First-principles data

[PBEsol] Cu5Mo2Ti3 (space group P3m1, #156), under 10 GPa pressure: average volume per atom = 13.1 Å^3/atom
[MACE-MPA-0 (machine-learned potential)] CdHg2Te3 (space group C2, #5): average volume per atom = 33.7 Å^3/atom
[PBEsol] rock-salt InP (space group Fm-3m): average volume per atom = 20.4 Å^3/atom; vs observed: InP (F-43m): volume = 25.41 Å³/atom (diffraction)
[PBE+D3] alpha-CsPbI3 (space group Pm-3m): average volume per atom = 51.2 Å^3/atom; vs observed: CsPbI3 (Pnma): volume = 44.39 Å³/atom (293 K, diffraction)
[r2SCAN] AlAs2Ga3Sb2 (space group Pmm2, #25), ε_biax = +2% in the (100) plane: average volume per atom = 26.6 Å^3/atom
[r2SCAN] Na3Cl2Br (space group P-6m2): average volume per atom = 23.4 Å^3/atom
[MACE-MPA-0 (machine-learned potential)] indium tantalate (space group Cmmm, #65): average volume per atom = 12.9 Å^3/atom; vs observed: InTaO4 (P2/c): volume = 11.98 Å³/atom (diffraction)
[RPBE+D3] wurtzite AlSb (space group P63mc), -1.5% uniaxial strain along [0001]: average volume per atom = 29.4 Å^3/atom; vs observed: unstrained AlSb (F-43m): volume = 28.86 Å³/atom (diffraction)
[PBE] CCdSeZr (space group P3m1, #156), [0001] axis strained uniaxially by -1%: average volume per atom = 22.9 Å^3/atom
[LDA] cadmium metaarsenate (space group P-31m, #162), ε_biax = -0.75% in the (0001) plane: average volume per atom = 10.9 Å^3/atom; vs observed: unstrained CdAs2O6 (P-31m): volume = 10.91 Å³/atom (293 K, diffraction)
[PBE] B2 AlPt (space group Pm-3m, #221): average volume per atom = 14.7 Å^3/atom
[MACE-MPA-0 (machine-learned potential)] B2GaN2P (space group P3m1, #156), under 16 GPa pressure: average volume per atom = 9.0 Å^3/atom